Calculated properties

Calculations on K₂NaFeO₃ (space group No. 67) with r2SCAN+U yield an elastic shear modulus of 27.8 GPa, a modulus of elasticity in tension of 72.0 GPa, a Poisson's ratio of 0.30, a ρ of 2.99 g cm⁻³, a bulk modulus B of 58.4 GPa and an A_U of 0.51. With DFT (r2SCAN), we obtain for BaCaMnS₃ (space group No. 62) an elastic shear modulus of 24.3 GPa, a modulus of elasticity in tension of 62.8 GPa, a Poisson's ratio of 0.29, a ρ of 3.72 g cm⁻³, a bulk modulus B of 49.9 GPa and an A_U of 0.48. Calculations on Nb₃Mo₂Rh (space group No. 123) with DFT (r2SCAN) yield an elastic shear modulus of 68.8 GPa, a modulus of elasticity in tension of 187 GPa, a Poisson's ratio of 0.36, a ρ of 9.63 g cm⁻³, a bulk modulus B of 226 GPa and an A_U of 1.2. Calculations on CaCO3-IIIb (space group P-1) with DFT (r2SCAN) yield an elastic shear modulus of 34.5 GPa, a modulus of elasticity in tension of 88.6 GPa, a Poisson's ratio of 0.28, a ρ of 2.85 g cm⁻³, a bulk modulus B of 58.3 GPa and an A_U of 2.3. Experimentally, CaCO3 (R-3c) has a shear modulus of 32 GPa (295 K, Voigt-Reuss-Hill average of measured elastic constants) and a Young's modulus of 88.3 GPa (polycrystal, compacted powder, extrapolated to zero porosity, four-point beam bending). Experimentally, CaCO3 (calcite, R-3c) has a Poisson's ratio of 0.317 (298 K, Hill average from measured single-crystal stiffnesses, ultrasonic pulse), a density of 2.71 g/cm³ (298 K) and a bulk modulus of 73.2 GPa.